Q: What does PBE+U give for Ca4GdAu2 in P-1?
A: The magnetic moment is 0.00 μ_B/atom.

Task: estimate the DFT (r2SCAN) result for Mn2RuCo in Pmmm, orthorhombic (lattice parameters set to Mn2FeCo values).
Answer: magnetic moment 1.65 μ_B/atom

Q: What does DFT-PBE give for rutile-type iron(II) fluoride (+1.12% shear, axes [110] and [001])?
A: The magnetic moment is 0.00 μ_B/atom.
Experiment gives FeF2 (amorphous) a saturation moment per atom of 1.3 μB (film, approximate; saturated at high field, below 21 K, magnetization).

Task: estimate the vdW-DF result for Li2FeO3 in C2/m, monoclinic (-2% biaxial strain parallel to (001)).
Answer: magnetic moment 0.33 μ_B/atom

Q: What does revPBE give for CoFe in Cmmm, orthorhombic (-2% biaxial strain parallel to (001))?
A: The magnetic moment is 2.22 μ_B/atom.
Experimentally, unstrained CoFe (ordered CsCl type, Pm-3m) has a saturation moment per atom of 2.5 μB (298 K, atomically ordered, approximate value).

Q: What does LDA+U give for FeTaO2Se2 in P2/m, monoclinic?
A: The magnetic moment is 0.00 μ_B/atom.

Task: estimate the PBE+U result for CaCoC2O6 in R-3.
Answer: magnetic moment 0.30 μ_B/atom

Q: What does DFT-PBE give for MnCoAl2 in P4/mmm, tetragonal?
A: The magnetic moment is 0.55 μ_B/atom.

Q: What does DFT-PBEsol give for RhCo3 in Pm-3m?
A: The magnetic moment is 1.48 μ_B/atom.

Q: What does DFT-PBE give for TiV2NbO8 in Cmm2?
A: The magnetic moment is 0.25 μ_B/atom.

Q: What does r2SCAN+rVV10 give for rhombohedral vanadium sesquioxide (uniaxial strain ε = -2.4% along [0001])?
A: The magnetic moment is 0.80 μ_B/atom.

Q: What does DFT-PBE give for L12 Ni3Mn in Pm-3m?
A: The magnetic moment is 1.20 μ_B/atom.
As measured, it has a saturation moment per atom of 1.1 μB (Cu3Au(L1_2) type, ordered, extrapolated to 0 K, highest reported value).

Task: estimate the RPBE result for a sheet of ReSTe (on the lattice of NbSTe) (remark: doubtful).
Answer: magnetic moment 0.02 μ_B/atom

Task: estimate the DFT (r2SCAN) result for BaSr2V2O8 in R-3m, rhombohedral.
Answer: magnetic moment 0.00 μ_B/atom

Task: estimate the DFT-PBE result for BaFe2PBi in I4mm, tetragonal.
Answer: magnetic moment 0.13 μ_B/atom

Q: What does DFT (r2SCAN) give for Sr2GeMnO6 in P-3m1, trigonal (remark: not the ground state)?
A: The magnetic moment is 0.30 μ_B/atom.

Q: What does DFT-PBEsol give for cubic perovskite SRO?
A: The magnetic moment is 0.33 μ_B/atom.
Experiment gives SrRuO3 (orthorhombic perovskite, Pnma) a saturation moment per atom of 0.28 μB.

Q: What does optB86b-vdW give for MnNiBr4 in P4/nbm, tetragonal?
A: The magnetic moment is 0.50 μ_B/atom.

Q: What does DFT-PBEsol give for Co6Cu in R-3m, rhombohedral ((0001) plane strained biaxially by +2%, remaining dimensions unchanged)?
A: The magnetic moment is 1.39 μ_B/atom.

Q: What does DFT (LDA) give for ScBiFe2O6 in R3, rhombohedral ((0001) plane strained biaxially by -4.5%, remaining dimensions unchanged)?
A: The magnetic moment is 0.20 μ_B/atom.

Task: estimate the DFT (r2SCAN) result for Cr5Tl7O12 in C2/m, monoclinic.
Answer: magnetic moment 0.62 μ_B/atom

Q: What does DFT (r2SCAN) give for 4H-strontium manganite in P63/mmc, hexagonal (remark: not the ground state)?
A: The magnetic moment is 0.60 μ_B/atom.

Task: estimate the DFT-PBE result for LaMn2Ge2 in I4/mmm (-1.5% biaxial strain in the (001) plane).
Answer: magnetic moment 0.81 μ_B/atom
Experimentally, LaMn2Ge2 (I4/mmm) has a net moment of 0.624 μB/atom (roughly, the net moment of a noncollinear order, at 10 K, by SQUID magnetometry, on a single crystal).

Q: What does DFT (LDA) give for TaReS3Se in P3m1, trigonal?
A: The magnetic moment is 0.00 μ_B/atom.